First-principles data

Calculations on Bi2O6Ra (P-31m, #162) with HSE06 hybrid DFT yield a computed minimum vertical gap between the valence and conduction bands of 2.82 eV, a bandgap calculated with spin–orbit coupling (SOC) of 2.74 eV, a theoretical density of 7.60 g/cm³ and a signed distance to the hull of all other phases (positive above) of -22 meV/atom.
With HSEsol, we obtain for MgO2Zn (Pmc21, #26) a computed minimum vertical gap between the valence and conduction bands of 3.82 eV, a theoretical density of 4.36 g/cm³ and a signed distance to the hull of all other phases (positive above) of 58 meV/atom. As measured, MgO2Zn (alloy, P63mc) has a band gap of 4.5 eV (film).
With HSE06 hybrid DFT, we obtain for TlHf9TaO21 (P-1) a computed minimum vertical gap between the valence and conduction bands of 3.98 eV.
With HSE06 hybrid DFT, we obtain for IIn (Fm-3m, #225) a computed minimum vertical gap between the valence and conduction bands of 1.86 eV, a bandgap calculated with spin–orbit coupling (SOC) of 1.78 eV, a theoretical density of 4.60 g/cm³ and a signed distance to the hull of all other phases (positive above) of 15 meV/atom. When IIn (Cmcm) is measured, the density is 5310 kg/m³, or 5.31 g/cm³.
Calculations on Na4LiF5 (I4/m) with r²SCAN+rVV10 yield a computed minimum vertical gap between the valence and conduction bands of 7.59 eV.
Calculations on As2In5PSe3 (Pmm2, #25) with HSEsol yield a computed minimum vertical gap between the valence and conduction bands of 0.92 eV, a bandgap calculated with spin–orbit coupling (SOC) of 0.91 eV, a theoretical density of 5.32 g/cm³ and a signed distance to the hull of all other phases (positive above) of 13 meV/atom.
With HSE06 hybrid DFT, we obtain for H2O4Pb3 (I-4, #82) a computed minimum vertical gap between the valence and conduction bands of 3.50 eV.
Calculations on CaYSiBO6 (Cm) with HSE06 hybrid DFT yield a computed minimum vertical gap between the valence and conduction bands of 6.42 eV.
Calculations on AlAsO20Si2Y8 (P1, #1) with HSE06 hybrid DFT yield a computed minimum vertical gap between the valence and conduction bands of 5.72 eV and a bandgap calculated with spin–orbit coupling (SOC) of 5.68 eV.
With GGA-PBEsol, we obtain for CuLaO2 (P63/mmc, #194) a computed minimum vertical gap between the valence and conduction bands of 2.39 eV.
Calculations on Cu2ZrSiS5 (C2) with HSE06 hybrid DFT yield a computed minimum vertical gap between the valence and conduction bands of 1.72 eV.
Calculations on BaGa2Se4 (I422, #97) with HSE06 hybrid DFT yield a computed minimum vertical gap between the valence and conduction bands of 3.11 eV.
With HSE06 hybrid DFT, we obtain for Na3LiCd4Al4P8 (P1) a computed minimum vertical gap between the valence and conduction bands of 2.24 eV.
With HSE06 hybrid DFT, we obtain for spinel Ga2MgO4 (Fd-3m, #227) a computed minimum vertical gap between the valence and conduction bands of 5.15 eV, a theoretical density of 5.22 g/cm³ and a signed distance to the hull of all other phases (positive above) of 17 meV/atom. Experiment gives it a density of 5.33 g/cm³ (inverse spinel).
Calculations on B2LaO6Y (R-3, #148) with HSE06 hybrid DFT yield a computed minimum vertical gap between the valence and conduction bands of 6.84 eV.
With HSE06 hybrid DFT, we obtain for Ba3F8Sr (I4/mmm, #139) a computed minimum vertical gap between the valence and conduction bands of 8.83 eV.